Simulation summary

## HfTiO₄ in P4̄2₁m
DFT (PBE) results
remark: doubtful: it includes the strain energy of another functional's geometry
formation energy: -3.28 eV per atom
experimental value: HfTiO4 (orthorhombic alpha-PbO2 type, disordered, Pbcn): formation enthalpy = -2034 kJ/mol (powder, 298 K, oxide-melt solution calorimetry with tabulated oxide enthalpies)

## (100) LiAg₃ surface in I4/mmm, 8.0 Å film
PET-OMAD-S (machine-learned potential) results
surface energy σ: 0.98 J m⁻²

## (001) eta-AuSn₄ surface in Ccce, 13.3 Å film
DFT (PBE) results
workfunction: 4.24 eV

## (110) HfSiO₄ surface in I4₁/amd, 4.6 Å film
DFT (PBEsol) results
CBM depth below vacuum: 3.64 eV

## MgCdZnO3 in P21/m, Au substituting for Cd, 1 in 4
DFT (r2SCAN) results
computed largest energy gap near the Fermi level: 0.544 eV
computed ε(lowest unoccupied) − ε(highest occupied): 0.000 eV

## (010) Sc₂Pt₃Si₂ surface in Pbam, 8.7 Å film
DFT (PBEsol) results
surface energy σ: 2.01 J m⁻²

## HfTaTe₄ in P2/m, free-standing 2D crystal, 1 layer
r2SCAN+rVV10 results
remark: doubtful: it includes the strain energy of another functional's geometry
formation energy: -0.56 eV per atom

## K₂Na₃Cl₅ in I4/mmm
PET-OMAD-S (machine-learned potential) results
polycrystalline shear modulus in the Voigt-Reuss-Hill approximation: 11.67 GPa
aggregate Young's modulus Y (VRH): 29.51 GPa
elastic stiffness constant C11: 35.06 GPa
elastic stiffness constant C12: 19.24 GPa
elastic stiffness constant C13: 7.94 GPa
elastic stiffness constant C33: 47.56 GPa

## InGaNAs in P3m1
PET-OMat-S (machine-learned potential) results
formation energy: -0.10 eV per atom

## InAlO₃ in R32, O-site F (F_O) (next to 2 Al and 2 In), 1 in 24
DFT (PBEsol) results
unit-cell parameter a: 5.222 Å
c-axis length: 13.64 Å
mean dopant-site bond length (CN = 4): 2.165 Å
change in average atomic volume: 1.503 %

## SnHf₂SiO₈ in Pmmm
SevenNet-l3i5 (machine-learned potential) results
formation energy: -2.68 eV per atom

## YSeH in P-6m2, (11-20) surface, 3.8 Å film
HSE06@PBE results
CBM depth below vacuum: 4.19 eV